DFT results

PET-OMAD-S (machine-learned potential) gives ordered Sn2ZnS1.5Se1.5 (P3m1) a volume per atom of 28.8 A^3/atom.

PET-OMat-S (machine-learned potential) gives beta-tellurium(VI) oxide (under uniaxial strain of -0.8% in the [0001] direction) a volume per atom of 12.1 A^3/atom. In the lab, unstrained TeO3 (R-3c) shows a volume of 11.35 Å³/atom (diffraction).

DFT-LDA gives La2Ba2O2SeS2 (C2/m) a volume per atom of 24.9 A^3/atom.

HSE06+D3(BJ) gives ordered LaSe0.5S0.5At (Cm) a volume per atom of 35.5 A^3/atom.

SCAN+rVV10 gives Ir2BaP2 (I4/mmm) a volume per atom of 19.4 A^3/atom. Experimentally, it has a volume of 19.58 Å³/atom (diffraction).

r2SCAN+SOC predicts that GaCo3Sc2 (R-3m) has a volume per atom of 13.9 A^3/atom.

EAM (force field) predicts that CoMo2Ta3 (P4/mmm) has a volume per atom of 16.0 A^3/atom.

DFT (PBEsol) predicts that LuLaH4 (P4/nmm) (superlattice period 2 + 2) has a volume per atom of 12.2 A^3/atom.

DFT (PBEsol) predicts that MoZrN (P4/nmm) (under uniaxial strain of +1% in the [110] direction) has a volume per atom of 13.3 A^3/atom.

HSE06 hybrid DFT predicts that chalcopyrite magnesium silicon arsenide has a volume per atom of 23.4 A^3/atom.

rVV10 gives VYS4 (P-1) (at p = 1 GPa) a volume per atom of 23.7 A^3/atom.

LAK gives Mg6AlGa (P4/mmm) a volume per atom of 20.4 A^3/atom.